monoclinic V₂W₃ [C2/m, no. 12]; LAK; N(E) within ~0.2 eV of EF: 0.659 states/eV per atom
orthorhombic Zr₃NbN₄ [Cmmm, no. 65], +3.38% [001]/[010] shear strain; GGA-PBE; N(E) within ~0.2 eV of EF: 0.379 states/eV per atom
tetragonal ordered AlP₀.₅Sb₀.₅ [P4/mmm, no. 123]; revPBE; N(E) within ~0.2 eV of EF: 0.473 states/eV per atom
monoclinic Fe₂CoNi [Cm, no. 8], under 2.5 GPa; GGA-PBE; N(E) within ~0.2 eV of EF: 0.897 states/eV per atom; Fermi-surface average of vF: 2.647 10⁵ m/s; spin polarisation of the electronic states near the Fermi level: -60.84 %; maximum local spin moment: 2.568 μB
Hf2TaSe6 [P-3m1], +4.5% shear strain between [11-20] and [1-100]; rev-vdW-DF2; N(E) within ~0.2 eV of EF: 0.300 states/eV per atom; energy relative to the unstrained structure: 7.124 meV per atom; shearing stress: 2.135 GPa
B1 ZrN; r²SCAN; N(E) within ~0.2 eV of EF: 0.327 states/eV per atom; Fermi-surface average of vF: 10.38 10⁵ m/s; Hill-averaged shear modulus GH: 157.6 GPa; E_Hill: 394.4 GPa; elastic stiffness c11: 561.3 GPa; elastic stiffness c12: 115.7 GPa [experiment: shear modulus = 153 GPa (rock salt, average shear modulus), Young's modulus = 510 GPa (fcc), C11 = 471 GPa (295 K, neutron scattering), C12 = 88 GPa (295 K, neutron scattering)]
orthorhombic TiTa₂Si₆ [C222, no. 21]; PW91; N(E) within ~0.2 eV of EF: 0.244 states/eV per atom
rock-salt LaAs [Fm-3m], +4.5% biaxial strain in the (001) plane, other dimensions held; GGA-PBE (remark: doubtful); N(E) within ~0.2 eV of EF: 0.065 states/eV per atom
monoclinic Mn₂FeNi [P2/m, no. 10], under biaxial strain of -1.6% in the (001) plane; GGA-PBE (remark: doubtful); N(E) within ~0.2 eV of EF: 1.016 states/eV per atom; Fermi-surface average of vF: 2.706 10⁵ m/s; spin polarisation of the electronic states near the Fermi level: 23.49 %; maximum local spin moment: 1.997 μB; energy relative to the unstrained structure: 7.744 meV per atom; average in-plane stress (σxx + σyy)/2 (tensile > 0): -7.067 GPa
tetragonal Hf₂HF [P4̄m2, no. 115], under 6 GPa; PBEsol+SOC; N(E) within ~0.2 eV of EF: 0.485 states/eV per atom; Fermi-surface average of vF: 3.354 10⁵ m/s
MoReS2Se2 [P-6m2], +1% biaxial strain in the (0001) plane; r²SCAN; N(E) within ~0.2 eV of EF: 0.554 states/eV per atom
TiS2 [P63mc]; LDA; N(E) within ~0.2 eV of EF: 0.216 states/eV per atom